First-principles data

rock-salt zirconium nitride, pressurized to 2.5 GPa | optB88-vdW | atomic volume 12.0 Å3/atom [measured: ZrN (Fm-3m) at ambient pressure: volume 11.99 Å³/atom (diffraction)]
smithsonite (zinc carbonate) (R3̄c) | GGA-PBE | atomic volume 9.8 Å3/atom [measured: volume 9.39 Å³/atom (diffraction)]
beta1-AlCu₃ | r²SCAN | atomic volume 12.1 Å3/atom
wurtzite boron nitride | GGA-PBE | atomic volume 6.0 Å3/atom [measured: BN (F-43m): volume 5.91 Å³/atom (diffraction)]